First-principles data

Zr₃V₂Zn intermetallic (space group P4/mmm, #123) was studied in HISS (remark: not the ground state; doubtful: the run may have ended in a false, metastable or unconverged electronic or spin state), where its cell volume per atom equals 18.7 Å³/atom.

Within r²SCAN, rock-salt CaO (-2% biaxial strain in the (110) plane) is found to have an E(ε) − E(0) of 9.516 meV atom⁻¹ and a mean in-plane stress σ∥ (positive = tensile) of -5.364 GPa.

Within r²SCAN, CoPt₂Cu intermetallic (space group Pmmm, #47) is found to have a calculated bandgap of 0.00 eV.

eta-AuSn4 (space group Ccce) was studied in WC, where its DOS within ~0.2 eV of EF equals 0.451 states/eV per atom.

Ba₄Hf₃ZrO₁₂ (barium hafnium zirconium oxide) (space group P4/mmm, #123) was studied in MACE-MPA-0 (machine-learned potential), where its formation enthalpy equals -3.49 eV atom⁻¹.

Within HSE, ScNbAs (scandium niobium arsenide) (space group P4/nmm, #129) is found to have a DOS within ~0.2 eV of EF of 0.361 states/eV per atom.

Within SevenNet-0 (machine-learned potential), In₂Al₃As₃Sb₂ (space group Imm2, #44) (remark: without LO-TO splitting) is found to have a highest optical phonon frequency at Γ of 316 cm^-1.

Within GGA-PBEsol, CdHgZn₂S₄ (cadmium mercury zinc sulfide) (space group Cm, #8) (+0.75% uniaxial strain along [010]) (remark: doubtful) is found to have a static relative permittivity of 11.5.

Within MEAM (force field), Pt2Mo-type VNi₂ (space group Immm, #71) (+0.8% biaxial strain in the (010) plane) (remark: doubtful: it relaxed to a cell whose proportions differ from the given one's by over 8%) is found to have an E(ε) − E(0) of 2.409 meV atom⁻¹ and a mean in-plane stress σ∥ (positive = tensile) of 3.885 GPa.

AuNi₇ intermetallic (space group Fm-3m, #225) was studied in PET-OMat-S (machine-learned potential), where its G_VRH equals 78.05 GPa, its VRH-averaged elastic modulus E equals 206.1 GPa, its second-order elastic constant C11 equals 254.8 GPa, its second-order elastic constant C12 equals 159.3 GPa, its second-order elastic constant C44 equals 108.5 GPa and its VRH Poisson's ratio equals 0.320.

ZrZnAg₂ intermetallic (space group I-4m2, #119) was studied in PET-OMAD-S (machine-learned potential), where its cell volume per atom equals 17.0 Å³/atom.

In the lab, BN (hexagonal (h-BN), P63/mmc) shows a smallest direct gap of 6.45 eV (film, doped, 300 K, photocurrent excitation spectroscopy). Within HSE, wurtzite BN is found to have a calculated smallest valence-to-conduction band gap at the same k-point of 9.963 eV.

Within r²SCAN, La₂Co₂AlSi (lanthanum cobalt aluminum silicide) (space group P4mm, #99) is found to have a DOS within ~0.2 eV of EF of 0.547 states/eV per atom.

MgZn₅S₆ (magnesium zinc sulfide) (space group P3m1, #156) was studied in GGA-PBEsol, where its formation enthalpy equals -0.92 eV atom⁻¹.

BaMg₂O₃ (barium magnesium oxide) (space group Immm, #71) (at 2 GPa) was studied in GGA-PBEsol, where its calculated bandgap equals 3.07 eV.

CuCN₂ (space group Cmcm, #63) (on the lattice of NiCN2) was studied in PBEsol+SOC, where its calculated bandgap equals 0.00 eV.

InGa₃P₃Sb (space group P3m1, #156) was studied in HSE, where its calculated bandgap equals 0.33 eV.

Within TM, Zn₃Ga intermetallic (space group I4/mmm, #139) is found to have a cell volume per atom of 14.6 Å³/atom.

Within r²SCAN, LaRuRh2B (space group P4/mmm) is found to have a ρ(300 K) of 21.1 μΩ cm.

Pb₂Ge₃C (space group Cm, #8) (on the lattice of Sn2Ge3C) was studied in GAM, where its DOS within ~0.2 eV of EF equals 0.135 states/eV per atom.

Within r²SCAN, RbAgC₂ (rubidium silver carbide) (space group P4/mmm, #123) (on the lattice of KAgC2) is found to have a lowest optical phonon frequency at Γ (imaginary shown as negative) of 39.58 cm^-1, an average electronic part of the relative permittivity of 3.417, a long-wavelength refractive index n∞ averaged over polarisation directions of 1.849 and a birefringence Δn (ne − no) of 0.456.

Within SevenNet-0 (machine-learned potential), ZrCuSi (zirconium copper silicide) (space group P-6m2, #187) is found to have a cell volume per atom of 16.0 Å³/atom.

Within SevenNet-0 (machine-learned potential), Ta6ZnGa2Al3 (space group C2) is found to have a cell volume per atom of 16.6 Å³/atom.

MgCd₃S₄ (magnesium cadmium sulfide) (space group I-42m, #121) was studied in r²SCAN, where its formation enthalpy equals -1.04 eV atom⁻¹.

Within GGA-PBEsol, Ti₆ZnSn₂ intermetallic (space group P-62m, #189) is found to have a cell volume per atom of 17.6 Å³/atom.

Within HSE, InBiS₂ (indium bismuth sulfide) (space group C2/m, #12) (at 2 GPa) is found to have a calculated bandgap of 0.00 eV.

Lu₂YAlO₆ (lutetium yttrium aluminum oxide) (space group R-3, #148) was studied in PET-MAD-S 1.6+D3(BJ) (machine-learned potential) (remark: without LO-TO splitting), where its highest optical phonon frequency at Γ equals 673 cm^-1.

Within HSE06+D3(BJ), Y₃H₃I₂ClBr₃ (space group Cm, #8) (remark: doubtful) is found to have an electron effective mass m* of 0.89 m0.

Within HSE, InAl3N4 (space group Amm2) (-0.8% uniaxial strain along [100]) is found to have a calculated bandgap of 3.15 eV.

Within HSE12s+SOC, W₈NbMo intermetallic (space group P-1, #2) (-3% biaxial strain in the (001) plane) is found to have a calculated bandgap of 0.00 eV.

Ge₃C (space group R-3m, #166) was studied in r²SCAN, where its second-order elastic constant C33 equals 245.7 GPa, its second-order elastic constant C44 equals 63.35 GPa, its VRH Poisson's ratio equals 0.228, its theoretical Vickers hardness (Hv, empirical model) equals 9.819 GPa, its longitudinal sound velocity vl (polycrystalline) equals 5.776 km s⁻¹ and its aggregate shear-wave velocity VS equals 3.431 km s⁻¹.

Within GGA-PBEsol, NbRuIrCo intermetallic (space group Pmmm, #47) (+1.6% biaxial strain in the (001) plane, other dimensions held) is found to have a lowest optical phonon frequency at Γ (imaginary shown as negative) of 134.7 cm^-1.